compound  symmetry  case  theory  remark  result  expt.
Sc3InN4  C2/m  +2.25% biaxial strain in the (001) plane, other dimensions held  DFT (PBE)  -  total (electronic + ionic) dielectric constant 67.8  -
CsKGe$_{2}$Br$_{6}$  No. 6  lattice fixed to that of CsRbGe$_{2}$Br$_{6}$  DFT (PBEsol)  -  calculated band-gap energy 2.93 eV  -
Cr$_{6}$PSb$_{5}$  No. 155  -  SevenNet-l3i5 (machine-learned potential)  -  Hill-averaged shear modulus G$_{H}$ 33.80 GPa; aggregate Young's modulus Y (VRH) 87.22 GPa; elastic stiffness c11 104.8 GPa; elastic stiffness c12 63.87 GPa; elastic stiffness c13 43.82 GPa; elastic stiffness c33 111.9 GPa  -
Pb1 S3 Si1  #161  +2% strain applied along the [0001] axis  WC  -  calculated direct band gap 1.393 eV  -
WNbCo6  P-6m2  -  WC  -  net magnetization 0.00 μB/atom  -
cubic GaP  -  -  AM05  -  mean atomic volume 20.3 Å³ per atom  volume = 20.24 Å³/atom (diffraction)
Cs$_{2}$Zn$_{3}$N$_{2}$Se  No. 191  under 1.5 GPa  HSE06@PBE  -  calculated direct band gap 1.149 eV  -
Au$_{4}$WO$_{4}$  No. 139  -  DFT (r2SCAN)  doubtful: it includes the strain energy of another functional's geometry  enthalpy of formation -0.43 eV atom⁻¹  -
Ge$_{2}$Si$_{9}$C  No. 156  +0.8% equibiaxial strain in (0001)  DFT (PBEsol)  -  cell parameter a 3.780 Å; unit-cell parameter c 18.62 Å; mass per unit volume 2.954 g/cm3; average nearest-neighbor distance ⟨d$_{NN}$⟩ 2.261 Å; smallest first-neighbour distance of silicon 1.922 Å; longest Si–neighbour distance in the first coordination sphere 2.427 Å  -
Mo$_{10}$Ge$_{3}$Si$_{3}$  No. 42  uniaxially strained by -1.6% along [100]  MACE-MPA-0 (machine-learned potential)  -  mean atomic volume 14.5 Å³ per atom  -
BeSc$_{2}$P$_{2}$S  No. 187  under 1.5 GPa  DFT (r2SCAN)  -  calculated band-gap energy 0.64 eV  -
Tl2CO3  C2/m  +3% biaxial strain in the (010) plane  mBJ  doubtful  harmonic average of the effective mass of holes over crystal directions 1.937 m₀  -
MgZnO2  Pmn21  -  DFT (PBE)  -  lowest q = 0 optical phonon frequency ν$_{opt}$ (minus sign if imaginary) 111.9 cm⁻¹; ε$_{∞}$ (isotropic average) 3.729; mean long-wavelength refractive index 1.931  -
Ir$_{2}$PtNiAl$_{4}$  No. 6  lattice fixed to that of Ir$_{2}$PtNiSi$_{4}$  optB88-vdW  -  average DOS within approximately ±0.2 eV of the Fermi level 0.417 states/eV per atom  -
GeSi9  I-4m2  -  DFT (PBE)  -  lowest q = 0 optical phonon frequency ν$_{opt}$ (minus sign if imaginary) 93.45 cm⁻¹  -
WSnSe$_{4}$  No. 187  -  PBE+D3(BJ)  -  out-of-plane (c-axis) ρλ product 268.4 10⁻¹⁶ Ω m²  -
Ga$_{7}$AlP$_{8}$  No. 115  lattice fixed to that of Ga$_{7}$AlAs$_{8}$  DFT (PBEsol)  -  lowest q = 0 optical phonon frequency ν$_{opt}$ (minus sign if imaginary) 51.88 cm⁻¹  -
Cs$_{3}$LuBr$_{6}$  No. 225  -  DFT (PBEsol)  -  enthalpy of formation -1.94 eV atom⁻¹  -
RuCoNi  No. 156  -  MACE-MPA-0 (machine-learned potential)  -  mean atomic volume 12.2 Å³ per atom  -
SiGe  P3m1  +2.4% uniaxial strain along [11-20]  DFT (PBEsol)  -  lowest q = 0 optical phonon frequency ν$_{opt}$ (minus sign if imaginary) 52.58 cm⁻¹  -
Cu$_{4}$In$_{3}$AlO$_{8}$  No. 10  uniaxially strained by +0.5% along [001]  DFT (PBEsol)  -  mean atomic volume 12.7 Å³ per atom  -
InBi  F-43m  -  DFT (PBE)  -  mean atomic volume 40.3 Å³ per atom  InBi (P4/nmm): volume = 29.88 Å³/atom (diffraction)
NbP  No. 187  -  DFT (PBEsol)  -  mass per unit volume 6.605 g/cm3; average nearest-neighbor distance ⟨d$_{NN}$⟩ 2.523 Å; cell parameter a 3.292 Å; unit-cell parameter c 3.319 Å; average of the 6 shortest interatomic distances from the P site 2.523 Å  NbP (β-NbP): density = 6.48 g/cm³
In3AlSb4  P3m1  -  DFT (PBEsol)  -  mean atomic volume 33.3 Å³ per atom  -